[r2SCAN+rVV10] cubic (SF3)(BF4) in I23, No. 197: mean atomic volume = 24.8 Å3/atom [experimental value: (SF3)(BF4) (Pnma): volume 13.77 Å³/atom (diffraction)]
[optB86b-vdW] orthorhombic CsNa8Br in Amm2, No. 38: E_form = -0.31 eV atom⁻¹
[r2SCAN+U] triclinic GaVO4 in P-1, No. 2: E_form = -2.27 eV atom⁻¹
[DFT-r2SCAN] cubic Sn19Ge4 in I-43m, No. 217: modulus of elasticity in shear = 24 GPa, Young's modulus = 61 GPa